{"formula": "ordered Cd0.5Hg0.5Sb2S4", "sg": "C2/m, #12", "xc": "BEEF-vdW", "volume [Å^3/atom]": 26.7}
{"formula": "Ge3CO8", "sg": "C2", "xc": "DFT (r2SCAN)", "remark": "without LO-TO splitting", "ω_max(Γ) [1/cm]": 1070}
{"formula": "CuLaSi", "sg": "P6_3/mmc, #194", "xc": "DFT (PBEsol)", "volume [Å^3/atom]": 20.7, "experiment": "volume 21.41 Å³/atom (diffraction)"}
{"formula": "ordered Mg0.75Hg0.25S0.75Te0.25", "sg": "Pmm2, #25", "xc": "DFT (r2SCAN)", "volume [Å^3/atom]": 25.7}
{"formula": "ordered Sn0.25Ge0.75", "sg": "R-3m, #166", "case": "ε_[11-20] = +2%, uniaxial", "xc": "r2SCAN+SOC", "density of states within about 0.2 eV of the Fermi energy [states/eV per atom]": 0.035}
{"formula": "lead diselenide (PbSe2)", "sg": "Pnnm, #58", "xc": "hybrid DFT (HSE06)", "ΔH_f [eV/atom]": -0.33}
{"formula": "ordered Zn0.5Mg0.5O", "sg": "Pmmn, #59", "xc": "r2SCAN+D3(BJ)-ATM", "highest Γ-point phonon frequency of the simulation cell [1/cm]": 552.2}
{"formula": "FeSi-type GeRu", "case": "ε_[110] = +1%, uniaxial", "xc": "DFT (PBEsol)", "strain energy [meV/atom]": 1.054, "applied uniaxial stress (σ > 0 for tension) [GPa]": 2.388}
{"formula": "InMn2Y", "sg": "R3m, #160", "xc": "AM05", "remark": "doubtful: a missing or small moment may come from starting with too little spin, or none", "magnetic moment [μB per atom]": 0.00}
{"formula": "CdI2-type silicon disulfide", "sg": "P-3m1, #164", "case": "ε_[11-20] = +2.25%, uniaxial", "xc": "HSE06+D3(BJ)", "remark": "without LO-TO splitting", "ω_max(Γ) [1/cm]": 591, "experiment": "unstrained SiS2 (bulk chain structure of edge-sharing tetrahedra, Ibam): highest zone-centre phonon 630 cm⁻¹ (Raman)"}
{"formula": "B2Co2MnNi", "sg": "Fmm2, #42", "xc": "PBEsol+DMFT", "largest long-lived d-shell local moment in the paramagnetic state [μB]": 2.621, "max. instantaneous d moment [μB]": 3.025}
{"formula": "Bi2In2S5", "sg": "P-3m1, #164", "xc": "SCAN+rVV10", "volume [Å^3/atom]": 24.3}
{"formula": "strontium fluoride (SrF2)", "sg": "P4_2/mnm, #136", "xc": "DFT (PBEsol)", "volume [Å^3/atom]": 19.1, "experiment": "SrF2 (Fm-3m): volume 16.26 Å³/atom (diffraction)"}
{"formula": "C4SiTaTi2", "sg": "P3m1, #156", "case": "ε_[0001] = -1.6%, uniaxial", "xc": "hybrid DFT (HSE06)", "volume [Å^3/atom]": 12.5}
{"formula": "B2PSb", "sg": "R3m, #160", "case": "+4.5% equibiaxial strain in (11-20)", "xc": "PET-OMat-S (machine-learned potential)", "strain energy [meV/atom]": 51.76, "direction-averaged in-plane stress σ_ip (positive for tension) [GPa]": 11.36}
{"formula": "BiI6In2Rb", "sg": "R3, #146", "xc": "PET-MAD-S 1.6 (machine-learned potential)", "bulk modulus [GPa]": 10}
{"formula": "AgHSe", "sg": "Aem2", "case": "+3% biaxial strain in the (100) plane, other dimensions held", "xc": "r2SCAN+D3(BJ)", "remark": "without LO-TO splitting", "ω_max(Γ) [1/cm]": 2354}
{"formula": "BCaCo2P", "sg": "I4mm, #107", "xc": "DFT (PBEsol)", "volume [Å^3/atom]": 13.0}
{"formula": "Al2Ga2N3Sb", "sg": "C2, #5", "xc": "DFT (r2SCAN)", "calculated density [g/cm3]": 5.191, "mean nearest-neighbour (NN) spacing [Å]": 2.025, "cell parameter a [Å]": 10.45, "lattice constant b [Å]": 4.964, "lattice parameter c [Å]": 4.953, "∠(a, c) of the conventional cell [°]": 117.2}
{"formula": "BaMgC2O6", "sg": "R-3", "xc": "r2SCAN+D4", "frequency of the lowest Γ-point optical mode (negative values denote imaginary frequencies) [1/cm]": 59.02, "mean clamped-ion dielectric constant": 2.704, "long-wavelength refractive index n_∞ averaged over polarisation directions": 1.644, "Δn (n_e − n_o)": -0.175, "experiment": "BaMgC2O6 (norsethite, R32): refractive index 1.515 (single crystal, at 589 nm, along c, natural)"}
{"formula": "Br6In2KY", "sg": "R3, #146", "xc": "r2SCAN+rVV10", "volume [Å^3/atom]": 35.8}
{"formula": "PtSiTi", "sg": "Pnma, #62", "xc": "PET-OMAD-S (machine-learned potential)", "volume [Å^3/atom]": 14.5}
{"formula": "zinc-blende beryllium sulphide", "sg": "F-43m, #216", "xc": "QSGW", "theoretical band-gap energy [eV]": 4.86, "experiment": "band gap 5.5 eV"}
{"formula": "GeS5Sr4", "sg": "I4, #79", "xc": "TM", "remark": "doubtful: the cell isn't fully relaxed", "electron effective mass [m_e]": 0.45}
{"formula": "W2Mo3C5", "sg": "P-6m2", "xc": "DFT (PBEsol)", "density of states within about 0.2 eV of the Fermi energy [states/eV per atom]": 0.193, "Voigt–Reuss–Hill shear modulus [GPa]": 279.7, "polycrystalline Young's modulus (Hill) [GPa]": 676.3, "C11 [GPa]": 699.1, "C12 [GPa]": 218.7, "C13 [GPa]": 183.5}
{"formula": "Ir2Cu5", "sg": "C2/m", "xc": "DFT (PBEsol)", "remark": "without LO-TO splitting", "ω_max(Γ) [1/cm]": 245}
{"formula": "Hf2CN4", "sg": "P-3m1", "xc": "hybrid DFT (HSE06)", "cell parameter a [Å]": 3.504, "lattice parameter c [Å]": 7.998, "calculated density [g/cm3]": 8.299, "mean nearest-neighbour (NN) spacing [Å]": 1.710, "shortest C–X distance (X in the first shell) [Å]": 1.223, "maximum distance from C to its first-shell neighbors [Å]": 1.223}
{"formula": "Cd3GeI8", "sg": "R-3m, #166", "xc": "r2SCAN+rVV10", "electron effective mass [m_e]": 0.42}
{"formula": "Cu2InRh", "sg": "P4/mmm, #123", "xc": "DFT-LDA", "remark": "without LO-TO splitting", "ω_max(Γ) [1/cm]": 238}
{"formula": "CNNbTi", "sg": "P2_1/m, #11", "xc": "r2SCAN+D3(BJ)-ATM", "density of states within about 0.2 eV of the Fermi energy [states/eV per atom]": 0.315}
{"formula": "CNbSiTi", "sg": "P-3m1, #164", "xc": "r2SCAN+rVV10", "density of states within about 0.2 eV of the Fermi energy [states/eV per atom]": 0.387}
{"formula": "YAgTe2", "sg": "P2/m", "xc": "DFT (PBEsol)", "theoretical band-gap energy [eV]": 0.44}